Calculated properties

| crystal | symmetry | theory | result | observed |
|---|---|---|---|---|
| Be-doped GaSb (10^20.53 cm⁻³) grown at 700 °C with an anion share of 1 | - | Our DFT code (r²SCAN) | log10 of the holes per cm³ 20.53 | - |
| EuZn2Sb2 | P-3m1 | r²SCAN+rVV10 | share of the equilibrium shape on {0001} 19 % | - |
| 2H-tantalum disulfide | - | r²SCAN+rVV10 | volume 19.5 Å³ per atom | volume 19.18 Å³/atom (diffraction) |
| BaNi₂B₂ | I4/mmm, No. 139 | r2SCAN | volume 15.1 Å³ per atom | - |
| Si in Al22Ga14N36 | - | VASP (PBE+U) | level above the valence edge 2.041 eV; DLTS peak temperature 1940 K; radiative electron capture coefficient 0.150 10⁻¹³ cm³/s | - |
| AcCuC | C2/m, No. 12 | r2SCAN | volume 20.9 Å³ per atom | - |
| Rh₆Ir₄Pt | C2/m, No. 12 | r2SCAN | formation energy -0.03 eV per atom | - |
| Rb2Li3InS4 | P4222 | PBEsol | calculated band gap 2.65 eV | - |